DFT results

Formula & Symmetry & experiment & Method & Remark & Cell volume per atom [Å3/atom] \\
\hline
Zr2TaSe4STe & Cm, monoclinic & - & rVV10 & - & 25.5 \\
CdBeZnHgTe4 & I-4 & - & HSEsol & - & 28.9 \\
Y3Ag2Al & C2/m, monoclinic & - & PET-OMAD-S (machine-learned potential) & - & 23.0 \\
tetrataenite (FeNi) & - & volume 11.49 Å³/atom (diffraction) & DFT (LDA) & - & 10.3 \\
ordered LaPd3Sn0.5Ge0.5 & C2/m, monoclinic & - & DFT (PBEsol) & - & 20.2 \\
MgSn2O3 & Pmmn & - & PET-OMAD-S+D3(BJ) (machine-learned potential) & doubtful: it relaxed to a cell whose proportions differ from the given one's by over 8% & 15.8 \\
ordered Mg2Si0.25Ge0.75 & Pm-3m, cubic & - & DFT (r2SCAN) & - & 21.3 \\
ZrNbTaAu2 & Cmcm, orthorhombic & - & DFT (r2SCAN) & - & 18.5 \\
Zn2GaNO2 & Cmc21, orthorhombic & - & DFT (PBEsol) & - & 11.7 \\
MgLa4Cu & P4/mmm & - & DFT (r2SCAN) & - & 31.0 \\
Ca4PtAu & C2/c, monoclinic & - & DFT (r2SCAN) & - & 29.0 \\
HoNi2B2C (holmium nickel borocarbide) & I4/mmm, tetragonal & - & DFT (r2SCAN) & - & 10.7 \\
PdNi4 & C2/m & - & PET-OMat-S (machine-learned potential) & - & 11.8 \\
Cu2ZnSiS2Te2 & Fmm2 & - & SevenNet-0 (machine-learned potential) & - & 22.6 \\
AlZrTaO6 & P42nm, tetragonal & - & DFT (PBEsol) & - & 11.1 \\
La8As2PNS3 & C2/m, monoclinic & - & PET-OMat-S (machine-learned potential) & - & 27.9 \\
In6GaSn2 & C2/m, monoclinic & - & DFT (PBEsol) & - & 25.0 \\
MnB2 & C2/m & MnB2 (P6/mmm): volume 7.92 Å³/atom (diffraction) & DFT (PBEsol) & - & 7.5 \\
NiPd3Au3Al & C2/c & - & DFT (r2SCAN) & - & 15.2 \\
Ta5Pd & Cmmm, orthorhombic & - & DFT (r2SCAN) & - & 17.5 \\
KAu3Sn3 & Pmmn, orthorhombic & volume 23.64 Å³/atom (293 K, diffraction) & DFT (r2SCAN) & - & 24.3 \\
ordered Zr0.5Ti0.5SiTe & P4mm, tetragonal & - & SOGGA & - & 19.1 \\
MnCo & Pm-3m, cubic & - & PET-OMat-S (machine-learned potential) & - & 11.6 \\
Ti2Pd3 & Cmcm, orthorhombic & volume 15.33 Å³/atom (diffraction) & MEAM (force field) & doubtful & 15.3 \\